Calculated properties

crystal & symmetry & system & theory & calculated electronic band gap [eV] & measured \\
\hline
tetragonal TiPbO3 & - & +1% biaxial strain in the (110) plane & optB88-vdW & 1.77 & - \\
GeSi8C3 & Cm & - & DFT (PBE) & 0.00 & - \\
PbSe & - & sheet, -1.2% biaxial strain in its plane & optB88-vdW & 1.37 & - \\
Zn2Al2O5 & P63/mmc & - & DFT-LDA & 2.28 & - \\
Al5BN6 & R3 & - & r2SCAN meta-GGA & 5.13 & - \\
ScMg4Ca & R3m & - & DFT (PBEsol) & 0.00 & - \\
BC2N & Pmm2 & - & HSE06@PBE & 2.81 & BC2N (phase not stated): band gap 2.0 eV \\
NbTaY2O8 & C2 & - & DFT (PBE) & 3.71 & - \\
MgZnO2 & P4/mmm & +3% biaxial strain in the (001) plane, other dimensions held & GW (G0W0@PBE) & 2.65 & Mg0.5Zn0.5O (alloy): band gap 4.5 eV (film) \\
InN & F-43m & +1% uniaxial strain along [111] & HSEsol & 0.30 & unstrained InN (zincblende, F-43m): band gap 0.61 eV (direct) \\
BiLi2SbTe4 & Pmma & - & DFT (PBEsol) & 0.00 & - \\
Zn2Cd2SeSTe2 & P3m1 & on the lattice of Hg2Zn2SeSTe2 & WC & 0.56 & - \\
antifluorite K2Te & - & at 1 GPa & GW (G0W0@LDA) & 3.71 & - \\
C & - & sheet, +1% biaxial strain in its plane & DFT (PBEsol) & 0.00 & - \\
Cd2BVO6 & R3 & - & r2SCAN meta-GGA & 2.51 & - \\
4H-SiC & P63mc & started as P63mc & DFT (PBE) & 2.23 & band gap 3.26 eV (4H, 300 K) \\
Ti2Pt2GeSi & R3m & +2% biaxial strain in the (11-20) plane & PBE0 & 2.14 & - \\
ZrSiO4 & F-43m & - & DFT (PBE) & 4.91 & ZrSiO4 (amorphous): band gap 6.0 eV \\
GeSiAs2O & Cc & on the lattice of GeSiSb2O & DFT (PBEsol) & 1.03 & - \\
Cu2InAlO4 & P-3m1 & on the lattice of Cu2GaAlO4 & B3LYP & 2.65 & - \\
cubic perovskite CdKF3 & - & - & GW (G0W0@PBE) & 6.05 & - \\
HfGe & Cmcm & - & DFT (PBEsol) & 0.00 & HfGe (Pnma): band gap 0 eV (metallic, no gap) \\
CsCl-type CsBr & Pm-3m & at 6 GPa & HSE06@PBE & 5.64 & CsBr (Pm-3m) at ambient pressure: band gap 7.3 eV \\
NbAs & I41md & +3% biaxial strain in the (100) plane & DFT (PBEsol) & 0.00 & unstrained NbAs (I41md): band gap 0 eV (a metal, no gap) \\